Calculated properties

With DFT (r2SCAN), we obtain for Cu4FeGe2S7 (C2) an average volume per atom of 18.3 Å^3/atom.
Calculations on RbZnAs (P63/mmc) with DFT (r2SCAN) yield an average volume per atom of 28.3 Å^3/atom.
Calculations on C3Cl4S2 (Pc) with r2SCAN+D4 yield an average volume per atom of 22.7 Å^3/atom.
With r2SCAN+U, we obtain for O12Sr4TcV3 (Im-3m) an average volume per atom of 11.6 Å^3/atom.
Calculations on GdZr4N5 (P4/nmm) with DFT (r2SCAN) yield an average volume per atom of 12.7 Å^3/atom.
Calculations on AuZn (P63/mmc) with DFT-PBE yield an average volume per atom of 18.7 Å^3/atom. Experimentally, AuZn (Pm-3m) has a volume of 16.23 Å³/atom (diffraction).
With DFT (r2SCAN), we obtain for GeMnPt (Pnma) (no spin) an average volume per atom of 13.5 Å^3/atom.
Calculations on Ag2Cu2HoMg3 (Pn-3m) (no spin) with DFT (r2SCAN) yield an average volume per atom of 18.3 Å^3/atom.
With optB86b-vdW, we obtain for tin monoxide (Pca21) an average volume per atom of 19.2 Å^3/atom. When SnO (P4/nmm) is measured, the volume is 17.46 Å³/atom (diffraction).
With DFT (r2SCAN), we obtain for alpha-NaFeO2-type CeKS2 an average volume per atom of 28.5 Å^3/atom.
With r2SCAN+rVV10, we obtain for CsNaS3 (Cmc21) an average volume per atom of 29.8 Å^3/atom.
With DFT (r2SCAN), we obtain for AsBi2Ca6 (P-62m) an average volume per atom of 30.8 Å^3/atom.
Calculations on Ge7Os3 (Im-3m) with DFT-PBE yield an average volume per atom of 17.0 Å^3/atom.
With DFT (r2SCAN), we obtain for BaInMg3 (I4mm) an average volume per atom of 31.0 Å^3/atom.
With r2SCAN+rVV10, we obtain for NbI4 (P-1) (no spin) an average volume per atom of 36.4 Å^3/atom.
Calculations on BrLa2S5Sb (Pnma) with DFT (r2SCAN) yield an average volume per atom of 24.7 Å^3/atom.
Calculations on lead(II) oxide (P213) with r2SCAN+rVV10 yield an average volume per atom of 19.0 Å^3/atom. In the lab, PbO (P4/nmm) shows a volume of 19.83 Å³/atom (295 K, diffraction).
With r2SCAN+rVV10, we obtain for Hg4SeS3 (Pm) an average volume per atom of 25.1 Å^3/atom.
With DFT (r2SCAN), we obtain for hexagonal CsMgCl3 (P63/mmc) an average volume per atom of 28.6 Å^3/atom.
Calculations on Cs3S4V (Cmc21) with DFT-PBE yield an average volume per atom of 37.7 Å^3/atom. When Cs3S4V (Pnma) is measured, the volume is 33.38 Å³/atom (153 K, diffraction).
With DFT-PBE, we obtain for Pb3Zr5 (P63/mcm) an average volume per atom of 23.8 Å^3/atom. Measurements on Pb3Zr5 (P63/mcm) find a volume of 23.04 Å³/atom (diffraction).
Calculations on antiperovskite CCdNi3 (Pm-3m) with DFT (r2SCAN) yield an average volume per atom of 11.2 Å^3/atom.
With r2SCAN+D4, we obtain for GaSe6Br3 (C2/m) an average volume per atom of 34.0 Å^3/atom.
With r2SCAN+rVV10, we obtain for Cs2SrMgBi2 (P21/m) an average volume per atom of 43.2 Å^3/atom.